{"compound": "monoclinic ordered Cd₀.₄Zn₀.₆Se₀.₆Te₀.₄", "space_group": "Cm", "method": "DFT-PBEsol", "calculated smallest direct gap [eV]": 0.611}
{"compound": "rhombohedral InGaMgO₄", "space_group": "R3m", "method": "PBEsol0", "calculated smallest direct gap [eV]": 4.470}
{"compound": "monoclinic Ba₂Sr₂TiGeS₈", "space_group": "Pm", "system": "in the unit cell of Ba₂Sr₂PbGeS₈", "method": "ωB97X", "calculated smallest direct gap [eV]": 8.018}
{"compound": "trigonal Be₃Cd₃SeTe₅", "space_group": "P3m1", "method": "HSEsol", "calculated smallest direct gap [eV]": 1.482, "hole mass (harmonic mean over directions) [m_e]": 0.381}
{"compound": "trigonal LiCaLuF₆", "space_group": "P3", "method": "RS-DDH", "calculated smallest direct gap [eV]": 12.47}
{"compound": "ZnLuAlTe4", "space_group": "I-4", "method": "AM05", "calculated smallest direct gap [eV]": 2.079}
{"compound": "triclinic C₂₂H₂₄S₂", "space_group": "P1̄", "method": "SCC-DFTB+LJ (tight binding)", "calculated smallest direct gap [eV]": 2.802}
{"compound": "trigonal zirconium molybdate", "space_group": "P3̄m1", "method": "DFT-HSE06", "calculated smallest direct gap [eV]": 4.625}
{"compound": "monoclinic Cd₅ZnS₂Te₄", "space_group": "Cm", "system": "biaxial ε∥ = +1.5%, (001) plane", "method": "MN15", "calculated smallest direct gap [eV]": 2.193}
{"compound": "monoclinic NaSeO₂F", "space_group": "P2₁/m", "method": "DFT-HSE06", "calculated smallest direct gap [eV]": 5.784}
{"compound": "tetragonal ordered CdSe₀.₅Te₀.₅", "space_group": "P4̄m2", "system": "uniaxially strained by +2% along [100]", "method": "DFT-HSE06", "calculated smallest direct gap [eV]": 1.010}
{"compound": "cubic perovskite lead hafnate", "measured": "PbHfO3 (perovskite, Pbam): band gap 3.4 eV (optical measurement)", "method": "RS-DDH", "calculated smallest direct gap [eV]": 3.602, "median energy of the optical transitions [eV]": 7.378}
{"compound": "tetragonal germanium disulfide", "space_group": "I4̄2d", "system": "biaxial ε∥ = +2%, (100) plane", "method": "DD-RSH-CAM", "calculated smallest direct gap [eV]": 4.504}
{"compound": "tetragonal Ag₂Li₂TiS₄", "space_group": "I4̄2m", "method": "WC", "calculated smallest direct gap [eV]": 1.955}
{"compound": "rhombohedral MgAlInHfO₆", "space_group": "R3", "method": "DFT-PBEsol", "calculated smallest direct gap [eV]": 3.615}
{"compound": "cubic RbVBr₆", "space_group": "F4̄3m", "method": "DFT-HSE06", "calculated smallest direct gap [eV]": 1.364}
{"compound": "orthorhombic potassium trisulfide", "space_group": "Cmc2₁", "system": "uniaxially strained by +2.4% along [100]", "method": "evGW0@r²SCAN", "calculated smallest direct gap [eV]": 3.497}
{"compound": "triclinic BiAs₇O₁₂", "space_group": "P1", "method": "HSE06+D3(BJ)", "calculated smallest direct gap [eV]": 3.644}
{"compound": "Sc2O3", "space_group": "P63/mmc", "system": "on the lattice of Ga2O3", "measured": "unstrained Sc2O3 (Ia-3): band gap 5.7 eV, shear modulus 90.52 GPa (sonic resonance); unstrained Sc2O3 (cubic, Ia-3): Young's modulus 200 GPa", "method": "LC-ωPBE", "calculated smallest direct gap [eV]": 10.80, "shear modulus (Hill average) [GPa]": 70.78, "Young's modulus (Hill average) [GPa]": 199.8, "elastic constant C11 [GPa]": 555.9, "elastic constant C12 [GPa]": 476.4, "elastic constant C13 [GPa]": 225.1}
{"compound": "hexagonal SnZnS₂", "space_group": "P6₃mc", "system": "in the unit cell of SnZnSe₂", "method": "DFT-HSE06", "calculated smallest direct gap [eV]": 1.950}
{"compound": "RbYIn2Br6", "space_group": "R3", "system": "on the lattice of RbYIn2Cl6", "method": "DD-r²SCANH", "calculated smallest direct gap [eV]": 4.622}
{"compound": "tetragonal silver indium selenide", "space_group": "P4₂/m", "system": "uniaxially strained by -0.5% along [100]", "measured": "unstrained AgInSe2 (chalcopyrite, I-42d): band gap 1.25 eV", "method": "DD-r²SCANH", "calculated smallest direct gap [eV]": 4.326}
{"compound": "rhombohedral LiLaS₂", "space_group": "R3̄m", "method": "DFT-HSE06", "calculated smallest direct gap [eV]": 3.668, "hole mass (harmonic mean over directions) [m_e]": 1.039}
{"compound": "PbSnS2", "space_group": "P-1", "method": "HSE12", "calculated smallest direct gap [eV]": 1.665}
{"compound": "trigonal FeGe₂C₆P₆", "space_group": "P3̄1m", "method": "DFT-HSE06", "calculated smallest direct gap [eV]": 1.466}
{"compound": "trigonal SrVAsO₆", "space_group": "P312", "method": "MGGAC", "calculated smallest direct gap [eV]": 2.330}
{"compound": "monoclinic YLuTi₂O₇", "space_group": "C2", "method": "DFT-HSE06", "calculated smallest direct gap [eV]": 5.617}
{"compound": "2H delafossite InAgO₂", "measured": "InAgO2 (3-layer polytype, R-3m): smallest direct gap 3.0 eV (powder, diffuse reflectance)", "method": "mBJ", "calculated smallest direct gap [eV]": 2.402}
{"compound": "trigonal B₆PBi₃Sb₂", "space_group": "P3m1", "system": "+2.4% strain along [11̄00], no Poisson relaxation", "method": "DFT-HSE06", "calculated smallest direct gap [eV]": 0.392, "energy relative to the unstrained cell [meV/atom]": 6.756, "uniaxial stress, positive in tension [GPa]": 5.120}
{"compound": "rhombohedral ordered Cd₀.₈Zn₀.₂O", "space_group": "R3m", "system": "under an applied pressure of 2 GPa", "measured": "Cd0.8Zn0.2O (alloy, Fm-3m): optical gap 2.52 eV (film, Optical gap)", "method": "DFT-HSE06", "calculated smallest direct gap [eV]": 1.064, "median energy of the optical transitions [eV]": 5.030}
{"compound": "triclinic C₇H₇NO₃S", "space_group": "P1̄", "method": "HSE06+D3(BJ)", "calculated smallest direct gap [eV]": 3.076}
{"compound": "monoclinic C₇H₄Cl₂O", "space_group": "P2₁", "method": "HSE06+D3(BJ)", "calculated smallest direct gap [eV]": 3.715}